## ZnTe (P6422)
bond-order (force field) results
remark: doubtful: it relaxed to a cell whose proportions differ from the given one's by over 8%; without LO-TO splitting
highest zone-center phonon frequency: 252 cm-1
lab value: ZnTe (zinc blende, F-43m): highest zone-centre phonon 177 cm⁻¹ (single crystal, 300 K, off-resonance Raman)